Fe$_{2}$Co$_{9}$Ru(10-11) surface (space group P-3m1) by r²SCAN → work function 4.7 eV
Nb$_{2}$Re(112) surface (space group I4/mmm) by r²SCAN → work function 3.6 eV
ZrCuGe$_{2}$(101) surface (space group P4/nmm) by r²SCAN → work function 4.9 eV
Nb2B (space group I4/mcm), (332) surface by r²SCAN → work function 4.2 eV
Cu13Be3Ge2 (space group P-6m2), (11-20) surface by r²SCAN → work function 4.6 eV
InMo$_{3}$O$_{6}$(0001) surface (space group P6$_{3}$22) by r²SCAN → work function 2.9 eV
CsPaSc2As2Te2 (space group R-3m), (0001) surface by r²SCAN → work function 1.5 eV
NaCu$_{4}$Zn$_{5}$Sn$_{2}$(101) surface (space group P4/mbm) by r²SCAN → work function 4.0 eV
Fe$_{2}$Pd$_{5}$Pt$_{2}$(201) surface (space group C2/m) by r²SCAN → work function 5.0 eV
TaNb$_{2}$Ni$_{9}$(100) surface (space group I4/mmm), treated as non-magnetic by r²SCAN → work function 4.5 eV
Mg$_{17}$Cd$_{12}$(110) surface (space group I-43m) by r²SCAN → work function 3.8 eV
CaFe2Si2 (space group I4/mmm), (105) surface by r²SCAN → work function 3.4 eV
RhZr$_{2}$N$_{2}$Se$_{2}$(10-11) surface (space group R-3m) by r²SCAN → work function 4.6 eV
Li$_{2}$NiAl(110) surface (space group F-43m), treated as non-magnetic by r²SCAN → work function 3.8 eV
Ta4MoFe (space group P4/mmm), (102) surface by r²SCAN → work function 4.2 eV
antiperovskite La$_{3}$AlN(110) surface (space group Pm-3m) by r²SCAN → work function 2.1 eV
NiCuSb$_{2}$(10-13) surface (space group P-3m1), treated as non-magnetic by r²SCAN → work function 4.5 eV
MgAg$_{6}$Al$_{2}$(0001) surface (space group P-3m1) by r²SCAN → work function 4.4 eV
V$_{5}$GaC$_{2}$(015) surface (space group Immm) by r²SCAN → work function 3.8 eV
Ta$_{10}$Ni$_{2}$Rh$_{3}$(301) surface (space group Pnnm), treated as non-magnetic by r²SCAN → work function 3.9 eV
Na$_{14}$Li(101) surface (space group P4$_{2}$/mnm) by r²SCAN → work function 2.7 eV
WMoC(100) surface (space group P2$_{1}$/c) by r²SCAN → work function 3.9 eV
L12 Ni$_{3}$Pt(110) surface (space group Pm-3m) by r²SCAN → work function 4.6 eV
LiTa$_{5}$Os$_{4}$(110) surface (space group C2/m) by r²SCAN → work function 3.6 eV
SrYNiGa3 (space group I-4m2), (001) surface, no spin by r²SCAN → work function 2.1 eV
Cu$_{2}$NiSi(001) surface (space group P2$_{1}$/m), treated as non-magnetic by r²SCAN → work function 4.8 eV
TiSi (space group P213), (210) surface by r²SCAN → work function 3.7 eV
Ti$_{5}$Si$_{3}$C(11-20) surface (space group P6$_{3}$/mcm) by r²SCAN → work function 4.6 eV
Pt$_{4}$Be(100) surface (space group I4/m) by r²SCAN → work function 5.2 eV
ScNi(211) surface (space group Pnma), treated as non-magnetic by r²SCAN → work function 3.5 eV
TiTe$_{2}$(0001) surface (space group R-3m) by r2SCAN+rVV10 → work function 5.0 eV; vs expt.: TiTe2 (1T-CdI2 type, P-3m1): work function = 5.5 eV ((001) face, very-low-energy electron diffraction)
ZnSbSe$_{2}$S(0001) surface (space group P-3m1) by r2SCAN+rVV10 → work function 5.5 eV